First-principles data

Within PW91, ordered RuNiGe0.5Si1.5 in Pm, No. 6 is found to have a volume of 14 Å³ per atom.

Within LDA, CsCl-type rhodium aluminide is found to have a bulk modulus B of 225 GPa.

Within PBEsol, HfTiN in Cmmm, No. 65 (+3% biaxial strain in the (001) plane) is found to have a volume of 14 Å³ per atom.

Within PBE, SbAlPAs in P3m1, No. 156 is found to have a mass per unit volume of 3.710 g/cm³, a mean nearest-neighbour (NN) spacing of 2.513 angstrom, a unit cell dimension a of 3.914 angstrom, a unit-cell parameter c of 8.593 angstrom and a mean Sb-site bond distance (CN = 4) of 2.994 angstrom.

LaB6 (lanthanum hexaboride) in Pm-3m, No. 221 was studied in PET-MAD-S 1.6 (machine-learned potential), where its longitudinal wave velocity of the polycrystalline aggregate equals 7.290 km s⁻¹, its aggregate shear-wave velocity VS equals 4.419 km s⁻¹ and its Debye temperature from elastic constants equals 666.6 K. Measurements on it find a Debye temperature of 404 K (298 K, from elastic constants).

Within PBE, HfGeN2 in P4/mmm, No. 123 is found to have a density of states within about 0.4 eV of the Fermi energy of 0.280 states/eV per atom.

AgI (silver(I) iodide) in Fm-3m, No. 225 was studied in PET-OMat-S (machine-learned potential), where its bulk modulus B equals 35 GPa. As measured, AgI (Fm-3m) has a bulk modulus of 26 GPa (B1, 298 K, high-pressure phase, extrapolated to zero pressure, Birch-Murnaghan fit with K0' assumed 5.4, high-pressure X-ray diffraction).

SnSi5C6 in P3m1, No. 156 (+3% uniaxial strain along [11-20], other dimensions held) was studied in LDA, where its mean nearest-neighbour (NN) spacing equals 1.898 angstrom, its shortest center-to-vertex distance in the Si coordination polyhedron equals 1.851 angstrom and its largest Si–ligand distance in the first coordination shell equals 1.951 angstrom.

Within LDA, CsVBr3 in P63/mmc (remark: not the ground state) is found to have a magnetic moment of 0.5 μB per atom.

Within GFN1-xTB (tight binding), Ti4WC5 in R-3m (-1% uniaxial strain along [0001]) is found to have a volume of 9 Å³ per atom.

Within PBEsol, K4CuAgP2 in C2/m, No. 12 (+1% biaxial strain in the (100) plane) is found to have a hole conductivity effective mass (directional harmonic mean) of 1.817 m_0, a strain energy Es of 0.558 meV/atom and a half-trace of the in-plane stress tensor (compression negative) of 0.399 GPa.

Mn2Co4GaGe in R-3m was studied in MACE-MPA-0 (machine-learned potential), where its volume equals 12 Å³ per atom.

Within GW (G₀W₀@PBE), ordered Sn0.5Si0.5O2 in Cmmm, No. 65 (on the lattice of SnGeO4) is found to have a computed min. direct gap of 2.807 eV.

LiFe2ZnAs2 in Pmma, No. 51 (-1% biaxial strain in the (001) plane) was studied in PBEsol, where its computed Eg equals 0.0 eV.

Within PBE+D3(BJ), In2Ga2SSe3 in P3m1 (-2% biaxial strain in the (0001) plane) is found to have a strain energy Es of 6.251 meV/atom and a half-trace of the in-plane stress tensor (compression negative) of -2.002 GPa.

Within PBEsol, SnSi2O6 in C2, No. 5 (+1% uniaxial strain along [001]) is found to have a largest Si–ligand distance in the first coordination shell of 1.638 angstrom and an average transverse strain of -0.241 %.

ordered InP0.25As0.75 in Cmm2, No. 35 was studied in PBE (remark: doubtful), where its shear modulus (VRH average) equals 20.63 GPa, its Hill-averaged Young's modulus equals 54.54 GPa, its ν_VRH equals 0.322, its HV (empirical estimate) equals 3.115 GPa, its longitudinal wave velocity of the polycrystalline aggregate equals 3.903 km s⁻¹ and its aggregate shear-wave velocity VS equals 2.001 km s⁻¹.

ThPt2Ge2 in P4/nmm (+1% biaxial strain in the (001) plane) was studied in PET-OMat-S (machine-learned potential), where its strain energy Es equals 1.406 meV/atom and its half-trace of the in-plane stress tensor (compression negative) equals 1.104 GPa.

Within SevenNet-l3i5 (machine-learned potential), B1 aluminum nitride (+2% uniaxial strain along [111]) is found to have a volume of 9 Å³ per atom. In the lab, unstrained AlN (P63mc) shows a volume of 10.43 Å³/atom (diffraction).

Within LDA, GaBP2 in P-4m2, No. 115 is found to have a bulk modulus B of 124 GPa.

ordered Hf0.25Zr0.25Ti0.5N in Cccm, No. 66 was studied in LAK (remark: doubtful: it includes the strain energy of another functional's geometry), where its relative energy vs. I-4m2 ordering equals -7.413 meV/atom.

Zr3Co3Ge2Si in P-6, No. 174 was studied in PBEsol, where its volume equals 15 Å³ per atom.

Within PBE, ordered TiSe0.5S0.5 in Pmm2, No. 25 (+2.4% biaxial strain in the (010) plane) (remark: doubtful) is found to have a density of states within about 0.2 eV of the Fermi energy of 0.233 states/eV per atom.

L12 Cu3Ag in Pm-3m (-2% biaxial strain in the (001) plane) was studied in LDA (remark: doubtful), where its mean Fermi velocity ⟨vF⟩ equals 8.317 10⁵ m/s.